DFT results

HSE06@PBE predicts that a nanosheet of Cl6GeZn (C2, #5) (number of layers: 2) has a CBM depth below vacuum of 4.7 eV.
r²SCAN+rVV10 gives a nanosheet of Hf3Se5Te (R3, #146) (number of layers: 2) (remark: doubtful) a CBM depth below vacuum of 5.0 eV.
r²SCAN+D3(BJ) predicts that a nanosheet of BiSbSeTe2 (R3m, #160) (1 layer thick) (remark: doubtful) has a CBM depth below vacuum of 4.0 eV.
DFT-PBEsol gives a nanosheet of MoS2Te2W a CBM depth below vacuum of 3.7 eV.
DFT-HSE06 predicts that the Be3S2Se2Zn(11-20) surface (R3m, #160) (9.0 Å thick) has a CBM depth below vacuum of 3.4 eV.
DFT-PBEsol gives the perovskite O3SnSr(100) surface (Pnma, #62) (8.7 Å thick) a CBM depth below vacuum of 4.6 eV.
As measured, CuI (F-43m) has an electron affinity of 2.1 eV. DFT-PBE gives the wurtzite CuI(10-10) surface (P6_3mc, #186) (7.4 Å thick) a CBM depth below vacuum of 3.2 eV.
DFT (LDA) gives the (110) surface of AgAlTe2 (I-42d) (13.2 Å film) a CBM depth below vacuum of 4.1 eV.
DFT-PBEsol predicts that the AlO6ScY2(11-20) surface (R-3, #148) (5.5 Å thick) has a CBM depth below vacuum of 2.4 eV.
DFT-HSE06 predicts that the As2K2Pd(100) surface (Cmcm, #63) (13.2 Å thick) has a CBM depth below vacuum of 2.2 eV.
DFT-PBEsol predicts that the BiLi2NbO6(11-20) surface (R-3, #148) (7.9 Å thick) has a CBM depth below vacuum of 6.2 eV.
DFT-PBEsol gives the BiNaS2(11-20) surface (R-3m, #166) (4.0 Å thick) a CBM depth below vacuum of 2.6 eV.
When the (110) surface of SeZn (F-43m) is measured, the electron affinity is 4.12 eV ((110) face, photoemission ionisation energy minus band gap). DFT-PBEsol gives the SeZn(110) surface (6.0 Å thick) a CBM depth below vacuum of 3.7 eV.
DFT-PBE gives the CdMnS2(100) surface (Pmn2_1, #31) (8.2 Å thick) a CBM depth below vacuum of 4.1 eV.
DFT-HSE06 predicts that a film with its surfaces parallel to the (110) planes of As2GeZn (thickness t ≈ 8 Å) has a CBM depth below vacuum of 4.3 eV.
DFT (LDA) gives the CdSe2Zn(11-20) surface (R3m, #160) (16.8 Å thick) a CBM depth below vacuum of 4.7 eV.
DFT-PBE predicts that a neutral O vacancy in a sheet of HfO2 (36-atom cell) (remark: doubtful) has a CBM depth below vacuum of 3.4 eV.
DFT-r2SCAN predicts that a nanosheet of AlGa2In3Se6 (remark: doubtful) has a CBM depth below vacuum of 4.5 eV.
Experimentally, O2Si (phase not stated) has an electron affinity of 0.9 eV. PBE+D3(BJ) gives the α-cristobalite O2Si(001) surface (P4_12_12, #92) (15.8 Å thick) a CBM depth below vacuum of 4.1 eV.
WC predicts that the In2NP(11-20) surface (P3m1, #156) (5.8 Å thick) has a CBM depth below vacuum of 4.6 eV.
When GaSe (phase not stated) is measured, the electron affinity is 3.35 eV. PBEsol+D3(BJ) gives a sheet of GaSe (P-6m2) (1 layer) a CBM depth below vacuum of 3.6 eV.
DFT-PBEsol predicts that the Pb6SeTe5(10-10) surface (P-3m1, #164) (3.9 Å thick) has a CBM depth below vacuum of 4.1 eV.
DFT (LDA) predicts that the CuInNa2P2(001) surface (P-4m2, #115) (7.1 Å thick) has a CBM depth below vacuum of 2.5 eV.
revPBE+D3(BJ) gives the CGeSi2(11-20) surface (R3m, #160) (3.6 Å thick) a CBM depth below vacuum of 4.2 eV.